1. CsCl-type CoSi (Pm-3m): DFT (r2SCAN) (remark: without LO-TO splitting) top optical phonon 291 cm⁻¹ [observed: CoSi (P213): highest zone-centre phonon = 420 cm⁻¹ (single crystal, infrared reflectivity)]
2. NbRu2RhAl2 (P2/m): MACE-MPA-0 (machine-learned potential) volume 14.5 Å³ per atom
3. MoCa2O5 (#5), under 9 GPa: DFT (r2SCAN) computed smallest direct gap 3.439 eV
4. K2NiF4-type strontium orthotitanate, under biaxial strain of +0.5% in the (110) plane: DSH computed smallest direct gap 4.924 eV
5. Zn2Mg2STe3 (#8): DFT (PBEsol) lowest optical phonon at the zone centre (negative if imaginary) 39.10 cm⁻¹
6. Ni6NbGe (#187): SevenNet-l3i5 (machine-learned potential) energy of formation -0.22 eV per atom
7. PtW3Hf2 (#166): DFT (PBEsol) energy of formation -0.28 eV per atom
8. TiFeO3 (Amm2): AM05 computed band gap 0.00 eV
9. Cd3Zn2Se3STe (Cm): hybrid DFT (HSE06) computed band gap 1.30 eV
10. ZnPtTiMg (#216): r²SCAN+SOC energy of formation -0.63 eV per atom
11. Al2Au2SSe3 (#5): DFT (PBEsol) bulk modulus 40 GPa
12. GaMo2C (#187): hybrid DFT (HSE06) volume 12.9 Å³ per atom
13. MoInO4F (#12): hybrid DFT (HSE06) computed band gap 5.47 eV
14. calcium peroxide (CaO2) (#63): DFT (PBEsol) volume 13.9 Å³ per atom
15. V2TiMoS8 (Pmm2): rVV10 net moment 0.11 μB per atom
16. cobalt triantimonide skutterudite, under 0.5 GPa: DD-RSH-CAM computed smallest direct gap 1.077 eV [observed: CoSb3 (skutterudite, Im-3) at ambient pressure: band gap = 0.23 eV]
17. LiMoTa2 (#123): PET-MAD-S 1.6 (machine-learned potential) volume 16.3 Å³ per atom
18. ZrLi2Na2O4 (#12): DFT (PBEsol) shear modulus (Hill average) 44.04 GPa, Young's modulus (Hill average) 109.7 GPa, Poisson's ratio (Hill average) 0.245, longitudinal speed of sound in a polycrystal 6.289 km/s, transverse speed of sound in a polycrystal 3.655 km/s
19. SnAu2Sc2Ge (#115): DFT (r2SCAN) density 8.743 g/cm³, mean distance to the nearest neighbour 2.740 Å, mean distance from Sn to its 4 nearest neighbours 2.786 Å, mean distance from Ge to its 4 nearest neighbours 2.717 Å
20. InTlSr2Br6 (#146): DFT (PBEsol) energy of formation -1.66 eV per atom
21. NaKCsSb (#164): DFT (PBEsol) bulk modulus 13 GPa
22. Pd2Ca (#74): DFT (r2SCAN) volume 20.1 Å³ per atom
23. Sn2WZrSe6S2 (#12): DFT (PBEsol) density of states within about 0.4 eV of the Fermi level 0.455 states/eV per atom, shear modulus (Hill average) 17.04 GPa, Young's modulus (Hill average) 43.20 GPa, highest zone-centre vibration of the computed cell 319.2 cm⁻¹, Poisson's ratio (Hill average) 0.267, longitudinal speed of sound in a polycrystal 3.011 km/s
24. Hf2Pt2GeSn (R3m): WC mean electron mass 0.86 electron masses
25. InNiRuSc (#216): r²SCAN+rVV10 density of states within about 0.2 eV of the Fermi level 0.321 states/eV per atom, mean Fermi velocity 3.830 10⁵ m/s
26. Sn3Ge2C (#119), uniaxial strain ε = +1% along [001]: hybrid DFT (HSE06) lowest optical phonon at the zone centre (negative if imaginary) 52.84 cm⁻¹
27. Cs3F2Br (#164), lattice fixed to that of Cs3F2Cl: HISS computed smallest direct gap 6.104 eV
28. InYAgNaI6 (#146), under biaxial strain of +2% in the (0001) plane: v2-sregTM computed band gap 2.51 eV
29. Mo2ZrHf (#225): MGGAC (remark: doubtful: the average over energy may be far from the value at the Fermi level itself, and can even change the other way) density of states within about 0.2 eV of the Fermi level 1.702 states/eV per atom
30. Cd2SnSSe2 (#156): DFT (r2SCAN) density 6.295 g/cm³, mean distance to the nearest neighbour 2.825 Å, lattice constant a 4.057 Å, lattice constant c 9.875 Å, mean distance from the Sn site to its 6 nearest neighbours 2.933 Å
31. TaMo4W (Amm2): DFT (r2SCAN) mean distance from Mo to its 8 nearest neighbours 2.748 Å
32. Y2SeH4 (#166), lattice fixed to that of Y2SH4: r²SCAN-L computed smallest direct gap 1.741 eV